According to DFT-PBEsol, SrLi9Co2 (P6/mmm, #191) (remark: doubtful) has a magnetic moment of 0.2 μ_B/atom.

Experiment gives Fe0.5Pd0.5 (alloy, Fm-3m) a saturation moment per atom of 1.604 μB. According to WC, L10 FePd (P4/mmm, #123) (spins ferromagnetic) has a magnetic moment of 1.6 μ_B/atom.

In the lab, ScFe2 (P63/mmc) shows a saturation moment per atom of 0.7733 μB (powder, 4 K, magnetometry). At the DFT-r2SCAN level, C15 ScFe2 shows a magnetic moment of 1.0 μ_B/atom.

At the WC level, MnFeNi6 (P4/mmm, #123) (+2% biaxial strain in the (001) plane) shows a magnetic moment of 1.2 μ_B/atom.

According to DFT-PBEsol, CrNbN2 (P4/mmm, #123) (spins alternating (110) planes) has a magnetic moment of 0.0 μ_B/atom.

According to PBE0, ZnNi3O4 (R-3m, #166) (+2% biaxial strain in the (0001) plane) has a magnetic moment of 0.0 μ_B/atom.

At the DFT-r2SCAN level, CoNi2 (P-3m1, #164) (+4.5% shear strain between [1-100] and [0001]) shows a magnetic moment of 1.1 μ_B/atom.

According to MS2, CrMnB8 (P2/m, #10) has a magnetic moment of 0.1 μ_B/atom.

At the RPBE level, Ni4TiSiO8 (F-43m, #216) shows a magnetic moment of 0.6 μ_B/atom.

According to DFT (LDA), FeTaSe4 (P-6m2) (on the lattice of FeTaS4) has a magnetic moment of 0.2 μ_B/atom.

At the DFT-PBE level, La3FeAl2O9 (P4/mmm) shows a magnetic moment of 0.2 μ_B/atom.

According to DFT-PBEsol, FeCo2 (C2/m) (+3% biaxial strain in the (001) plane) has a magnetic moment of 1.9 μ_B/atom.

According to DFT-PBE, Sr2OsGeO6 (Fm-3m) has a magnetic moment of 0.2 μ_B/atom.

At the DFT-PBE level, La2MnCoGa2 (P4/nmm, #129) shows a magnetic moment of 0.0 μ_B/atom.

At the DFT-PBEsol level, LaMnPS (P4/nmm, #129) shows a magnetic moment of 0.4 μ_B/atom.

According to WC, ReFe2Si (Fm-3m, #225) (on the lattice of MnFe2Si) has a magnetic moment of 0.6 μ_B/atom.

According to PBE+U, MgMnW2O8 (C2/m, #12) has a magnetic moment of 0.4 μ_B/atom.

According to DFT-PBE, D019 WCo3 (P63/mmc) has a magnetic moment of 0.2 μ_B/atom.

According to r2SCAN+D3(BJ), NdAuPb (P63mc, #186) has a magnetic moment of 1.1 μ_B/atom.

Experiment gives unstrained FeNi3 (Pm-3m) a saturation moment per atom of 1.183 μB (magnetic induction). At the WC level, L12 FeNi3 (Pm-3m, #221) (+1.5% uniaxial strain along [001], other dimensions held) shows a magnetic moment of 1.2 μ_B/atom.

According to DFT-r2SCAN, CoCu (P-6m2, #187) (-2.4% biaxial strain in the (11-20) plane) has a magnetic moment of 0.9 μ_B/atom.

At the SCAN level, FeCl3 (Pm-3m, #221) (at 4 GPa) shows a magnetic moment of 0.0 μ_B/atom.

At the DFT-PBE level, Chevrel phase Mo6FeSe8 (R-3, #148) shows a magnetic moment of 0.2 μ_B/atom.

According to DFT-PBE, FeHg2Ga (P42/mnm, #136) has a magnetic moment of 0.0 μ_B/atom.

At the DFT-PBE level, ZnFe2HfO6 (R3, #146) (+0.75% shear strain between [0001] and [11-20]) shows a magnetic moment of 0.0 μ_B/atom.

At the DFT-PBEsol level, RbFe2O6 (Fd-3m) shows a magnetic moment of 0.8 μ_B/atom.

When Mn3Ga (cubic D0_3, Fm-3m) is measured, the saturation moment per atom is 0.133 μB (film, 300 K, on V-buffered MgO, possible atomic disorder). At the DFT-r2SCAN level, D03 Mn3Ga (remark: not the ground state) shows a magnetic moment of 1.5 μ_B/atom.

According to DFT-r2SCAN, Sb2RuCoO6 (P4mm, #99) (at 2 GPa) has a magnetic moment of 0.3 μ_B/atom.

According to revPBE, ordered Na0.5Li0.5CrF4 (Immm, #71) (+0.8% biaxial strain in the (100) plane) has a magnetic moment of 0.5 μ_B/atom.

According to DFT (LDA), EuCd (R-3m, #166) has a magnetic moment of 3.6 μ_B/atom.

In the lab, MnB2 (P6/mmm) shows a saturation moment per atom of 0.0833 μB (AlB2 type, bulk magnetic measurements). At the BLYP level, MnB2 (P6/mmm, #191) (remark: not the ground state) shows a magnetic moment of 0.6 μ_B/atom.

According to DFT-PBEsol, CoCuIn (P3m1, #156) has a magnetic moment of 0.3 μ_B/atom.